Simulation summary

## AlB5N6 in P-62m, no. 189
r2SCAN results
theoretical lowest direct band-gap energy E_dir: 4.469 eV

## R-phase BiFeO3
AM05 results
theoretical lowest direct band-gap energy E_dir: 1.083 eV

## Tl3AsS3 in R3m, +1% biaxial strain in the (11-20) plane
PBEsol results
theoretical lowest direct band-gap energy E_dir: 0.779 eV

## calcite-type ZnCO3, at 5 GPa
PBE0@PBE results
theoretical lowest direct band-gap energy E_dir: 7.794 eV

## β-BiI, +2.25% uniaxial strain along [100]
PBE+D3(BJ) results
theoretical lowest direct band-gap energy E_dir: 0.701 eV
measured: unstrained BiI (C2/m): band gap = 0.09 eV (ARPES)

## GaAlO3 in R-3, no. 148
HSEsol results
theoretical lowest direct band-gap energy E_dir: 6.031 eV
measured: GaAlO3 (alloy, R-3c): band gap = 6.45 eV (film, XPS energy-loss onset)

## SnS2, 2D form
PBE results
theoretical lowest direct band-gap energy E_dir: 1.817 eV

## NbN in I41md, no. 109
PBEsol results
theoretical lowest direct band-gap energy E_dir: 0.641 eV

## Ga4Se3S in P3m1, -1.2% biaxial strain in the (0001) plane
GW (G₀W₀@PBE) results
theoretical lowest direct band-gap energy E_dir: 2.116 eV

## Ga2TeSe in P3m1, no. 156, +1.6% biaxial strain in the (0001) plane, other dimensions held
vdW-DF-cx results
theoretical lowest direct band-gap energy E_dir: 0.307 eV
measured: GaTe0.5Se0.5 (alloy, monoclinic, C2/m): band gap = 1.8 eV (nanostructure, photoluminescence)

## GeSi3 in P3m1, -3% biaxial strain in the (0001) plane
HSE06@PBE results
theoretical lowest direct band-gap energy E_dir: 1.631 eV

## InGaZnO4 in R3m, no. 160, -1% uniaxial strain along [11-20]
PBEsol results
theoretical lowest direct band-gap energy E_dir: 1.129 eV
measured: unstrained InGaZnO4 (R-3m): band gap = 3.5 eV (single crystal)

## MgZnO2 in R-3m, no. 166
mBJ results
theoretical lowest direct band-gap energy E_dir: 4.834 eV
measured: MgZnO2 (alloy, P63mc): band gap = 4.5 eV (film)

## InScN2 in P3m1, no. 156, +1% uniaxial strain along [1-100]
PBE0 results
theoretical lowest direct band-gap energy E_dir: 3.156 eV

## Sn2SSe3 in P-3m1, +3% biaxial strain in the (0001) plane
GLLB-SC results
theoretical lowest direct band-gap energy E_dir: 0.740 eV

## Y3GaN4 in P3m1, no. 156
HSE06@PBE results
theoretical lowest direct band-gap energy E_dir: 2.054 eV

## MgCdZn2O4 in Pm, no. 6, +1.6% biaxial strain in the (001) plane
HSE06@PBE results
theoretical lowest direct band-gap energy E_dir: 2.231 eV

## beta-SnF2, +2% uniaxial strain along [100], other dimensions held
HSE06@PBE results
theoretical lowest direct band-gap energy E_dir: 4.880 eV

## Cd3S2Se in P31m, no. 157
HSE06@PBE results
theoretical lowest direct band-gap energy E_dir: 1.798 eV

## Li2TaSbO6 in R3, no. 146, at 12 GPa
HSE06@PBE results
theoretical lowest direct band-gap energy E_dir: 5.465 eV

## Ba2AlTaO6 in P4/mmm, no. 123
PBE results
theoretical lowest direct band-gap energy E_dir: 1.401 eV

## MgSiN2 in R3m, no. 160
GW (G₀W₀@PBEsol) results
theoretical lowest direct band-gap energy E_dir: 3.135 eV
measured: MgSiN2 (Pna21): smallest direct gap = 6.35 eV (film, optical transmittance)

## Hf3ZrO8 in P-4m2, no. 115
PBE0 results
theoretical lowest direct band-gap energy E_dir: 6.760 eV

## Zn2SSe in P3m1, -1.6% biaxial strain in the (0001) plane
r2SCAN results
theoretical lowest direct band-gap energy E_dir: 2.035 eV

## Ga4Al3As7 in Cm, no. 8, Cm order with 43% unlike pairs
HSE06@PBE results
theoretical lowest direct band-gap energy E_dir: 1.811 eV

## 1T-HfS2 in P-3m1, +2% uniaxial strain along [1-100]
GW (G₀W₀@LDA) results
theoretical lowest direct band-gap energy E_dir: 2.909 eV

## tetragonal AgI in P4/nmm, no. 129
optB88-vdW results
theoretical lowest direct band-gap energy E_dir: 1.219 eV
measured: AgI (wurtzite, P63mc): band gap = 2.8 eV (300 K)

## spinel MnRh2O4
PBEsol results
theoretical lowest direct band-gap energy E_dir: 0.637 eV

## Al3GaH12 in R-3m
PBEsol results
theoretical lowest direct band-gap energy E_dir: 3.054 eV

## CdHF in F-43m, no. 216
HSE06@PBE results
theoretical lowest direct band-gap energy E_dir: 3.444 eV

## Al2B2N3P in Pmm2, no. 25
rev-vdW-DF2 results
theoretical lowest direct band-gap energy E_dir: 1.629 eV

## Y2HfGeO7 in Cm, no. 8, at 5 GPa
r²SCANh results
theoretical lowest direct band-gap energy E_dir: 3.902 eV